Calculated properties

We ran r2SCAN+SOC on IrBa (#166) (at 8 GPa) and found that its N(E) within ~0.2 eV of E_F is 0.680 states/eV per atom and its maximum spin magnetic moment on a single atom is 0.008 μB. When NiV5 (#65) (at 4.5 GPa) is calculated with PBEsol (remark: without LO-TO splitting), the highest-frequency Γ mode without LO–TO splitting is 315 1/cm. We ran PET-MAD-S 1.6 (machine-learned potential) on FrCs2I3Br6 (C2/m) and found that its formation energy from the elements is -1.28 eV per atom. We ran r²SCAN on Ti2Mo2C3 (C2/m) and found that its lowest q = 0 optical phonon frequency ν_opt (minus sign if imaginary) is 185.4 1/cm. When CsBr (#160) is calculated with GW (G₀W₀@HSE06), the theoretical minimum direct band gap is 6.936 eV. In the lab, CsBr (CsCl type, Pm-3m) shows a band gap of 7.3 eV (mostly low-temperature values). We ran optB86b-vdW on CrB-type NbB (+1.5% equibiaxial strain in (010)) and found that its average volume per atom is 11.7 Å3/atom. Experiment gives unstrained NbB (Cmcm) a volume of 11.39 Å³/atom (diffraction). We ran GLLB-SC on TiSrF6 (#166) (ε_biax = -2.25% in the (0001) plane, all other strains zero) and found that its theoretical VBM–CBM gap is 7.43 eV. We ran PBEsol on NbRuCN (#38) and found that its lowest q = 0 optical phonon frequency ν_opt (minus sign if imaginary) is -90.91 1/cm. When PbSiO4 (#20) is calculated with WC (remark: doubtful: it includes the strain energy of another functional's geometry), the formation energy from the elements is -1.64 eV per atom. When HI (#36) (at 1 GPa) is calculated with DD-r2SCANH, the theoretical minimum direct band gap is 6.016 eV. We ran r²SCAN on Al6ZrSc2 (#191) and found that its resistivity ρ at 300 K is 14.4 μΩ cm. We ran HSE06 on AlCdLiS3 (#8) and found that its volumetric mass density is 3.125 g/cm^3, its mean distance to the closest neighbouring atom is 2.311 Å, its a is 13.08 Å, its b-axis length is 3.849 Å, its c-axis lattice parameter is 5.678 Å and its ∠(a, c) of the conventional cell is 115.6 deg. We ran SevenNet-0 (machine-learned potential) on TiZrAs2O (#12) and found that its compression modulus is 72 GPa. We ran PBEsol on ZrHfO4 (#59) ([010], [100] shear strain component = +2.25%) (remark: without LO-TO splitting) and found that its highest-frequency Γ mode without LO–TO splitting is 658 1/cm. When CuRbSe (#194) is calculated with OFR2, the m_e* is 0.09 m0. When Ga2Al2PSb3 (P3m1) is calculated with PBEsol, the compression modulus is 58 GPa. When MgVPd2 (P4/mmm) is calculated with HISS (remark: doubtful), the mean carrier speed at the Fermi energy is 5.173 10⁵ m/s. We ran PET-OMAD-S+D3(BJ) (machine-learned potential) on 4H-SnS2 ([0001], [1-100] shear strain component = +5.4%) (remark: doubtful: it relaxed to a cell whose proportions differ from the given one's by over 8%) and found that its lowest q = 0 optical phonon frequency ν_opt (minus sign if imaginary) is 29.07 1/cm. We ran rVV10 on α-AlAgO2 (-1.6% equibiaxial strain in (0001)) and found that its average volume per atom is 11.2 Å3/atom. Experiment gives unstrained AlAgO2 (P63/mmc) a volume of 11.09 Å³/atom (diffraction). We ran AM05 on Ag2CaTe2 (#164) and found that its formation energy from the elements is -0.65 eV per atom. We ran r2SCAN+SOC on LuCuGe (P63mc) and found that its average volume per atom is 17.6 Å3/atom. We ran MACE-MPA-0 (machine-learned potential) on Ca3Hg2Ga (P4/mmm) and found that its average volume per atom is 26.6 Å3/atom. We ran PBEsol on Bi3AuNi (#11) ([010], [001] shear strain component = +6.75%) and found that its N(E) within ~0.2 eV of E_F is 0.444 states/eV per atom, its strain-induced change in total energy is 4.054 meV atom⁻¹ and its shear stress component is 0.864 GPa. When MgCdS2 (R3m) is calculated with WC, the average volume per atom is 23.6 Å3/atom. We ran PBEsol on HgZnBe2S4 (#111) (+0.5% equibiaxial strain in (001)) and found that its strain-induced change in total energy is 0.282 meV atom⁻¹ and its direction-averaged in-plane stress σ_ip (positive for tension) is 0.505 GPa. When InCa2KCl6 (#146) is calculated with r²SCAN (remark: doubtful), the hole eff. mass (directional harmonic avg.) is 2.965 m0. When MgLa2SiO6 (I4/m) (+2.4% biaxial strain in the (001) plane, other dimensions held) is calculated with PBEsol, the theoretical minimum direct band gap is 3.741 eV. We ran SOGGA11 on Pd2GeSb (#26) (at the lattice parameters of Rh2GeSb) and found that its N(E) within ~0.2 eV of E_F is 0.456 states/eV per atom. We ran LDA on SnZn2SiAs4 (#121) (at 1 GPa) and found that its average volume per atom is 22.2 Å3/atom. We ran PET-OMat-S (machine-learned potential) on In3PAs2 (#36) and found that its average volume per atom is 28.6 Å3/atom. We ran PET-OMat-S (machine-learned potential) on RuHf2Mg3 (#123) and found that its formation energy from the elements is -0.16 eV per atom. When MgZn2CdTe4 (Pm) is calculated with PET-OMat-S (machine-learned potential), the isotropic aggregate V_S is 1.796 km/s and the θ_D from the mean sound velocity is 187.6 K.